{"compound": "Ge2 Ni1 Ti1", "space_group": "Pmn2_1, #31", "system": "uniaxial [100] strain of -2.25%", "method": "PBEsol", "a [Å]": 3.785, "b-axis lattice constant [Å]": 5.871, "cell length c [Å]": 5.144, "density ρ [g cm⁻³]": 7.316, "mean NN distance [Å]": 2.428, "minimum first-shell coordination distance d_min of Ti [Å]": 2.555}
{"compound": "SrSi6N8", "space_group": "Imm2", "method": "r2SCAN", "a [Å]": 7.878, "b-axis lattice constant [Å]": 9.284, "cell length c [Å]": 4.812, "density ρ [g cm⁻³]": 3.474, "mean NN distance [Å]": 1.776, "experimental value": "a = 7.855, b = 9.26, c = 4.801 Å (diffraction, on the paper's own axes)"}
{"compound": "Ca1 Nb2 O6 Pb1", "space_group": "Amm2, #38", "system": "uniaxial [100] strain of -1.5%", "method": "PBEsol", "a [Å]": 3.977, "b-axis lattice constant [Å]": 7.967, "cell length c [Å]": 7.980, "density ρ [g cm⁻³]": 6.950, "mean NN distance [Å]": 2.119, "minimum first-shell coordination distance d_min of Ca [Å]": 2.536}
{"compound": "Cu2 O11 V4", "space_group": "C2/m, #12", "method": "PBE+U", "a [Å]": 14.89, "b-axis lattice constant [Å]": 3.537, "cell length c [Å]": 8.939, "interaxial angle β in the conventional cell [degrees]": 123.5}
{"compound": "Co3 Ni3 Pt1 W1", "space_group": "P-4m2, #115", "system": "uniaxial [110] strain of +1%", "method": "r2SCAN", "a [Å]": 3.670, "cell length c [Å]": 7.078, "density ρ [g cm⁻³]": 12.75, "mean NN distance [Å]": 2.536, "minimum first-shell coordination distance d_min of W [Å]": 2.523, "longest center-to-vertex distance in the W coordination polyhedron [Å]": 2.607}
{"compound": "N2 Sc1 Ta1", "space_group": "P6_3/mmc, #194", "method": "PBEsol", "a [Å]": 3.048, "cell length c [Å]": 10.52, "density ρ [g cm⁻³]": 9.963, "mean NN distance [Å]": 2.196, "minimum first-shell coordination distance d_min of N [Å]": 2.196, "longest center-to-vertex distance in the N coordination polyhedron [Å]": 2.198, "experimental value": "a = 3.053, c = 10.569 Å (ScMN2-type (inverse MAX phase), powder X-ray diffraction)"}
{"compound": "Mo1 S8 Sn3", "space_group": "R-3m, #166", "system": "(0001)-plane biaxial strain: +2.4%", "method": "r2SCAN", "a [Å]": 7.575, "cell length c [Å]": 17.50, "density ρ [g cm⁻³]": 4.058, "mean NN distance [Å]": 2.506, "minimum first-shell coordination distance d_min of Sn [Å]": 2.601, "longest center-to-vertex distance in the Sn coordination polyhedron [Å]": 2.628}
{"compound": "Al2SeS", "space_group": "P-6m2", "system": "P-6m2 order with 33% unlike pairs", "method": "PBE+D3(BJ)", "a [Å]": 3.638, "cell length c [Å]": 16.04, "density ρ [g cm⁻³]": 2.981, "mean NN distance [Å]": 2.382}
{"compound": "Ga13 Mn7 Ni6", "space_group": "R-3m, #166", "method": "PBE", "a [Å]": 12.55, "cell length c [Å]": 7.773}
{"compound": "ordered CsCl0.5Br0.5", "space_group": "P4mm, #99", "system": "(001)-plane biaxial strain: -1%", "method": "PBE", "a [Å]": 4.250, "cell length c [Å]": 25.90, "density ρ [g cm⁻³]": 4.058, "mean NN distance [Å]": 3.685, "minimum first-shell coordination distance d_min of Br [Å]": 3.739, "longest center-to-vertex distance in the Br coordination polyhedron [Å]": 3.743}
{"compound": "Se4 Sn1 Ti1", "space_group": "P3m1, #156", "method": "PBE+D3(BJ)", "a [Å]": 3.677, "cell length c [Å]": 12.05, "density ρ [g cm⁻³]": 5.676, "mean NN distance [Å]": 2.636, "minimum first-shell coordination distance d_min of Ti [Å]": 2.582, "longest center-to-vertex distance in the Ti coordination polyhedron [Å]": 2.591}
{"compound": "Sc2Ge2O5", "space_group": "P-3m1", "method": "rVV10", "a [Å]": 3.283, "cell length c [Å]": 12.85, "density ρ [g cm⁻³]": 4.362, "mean NN distance [Å]": 2.220}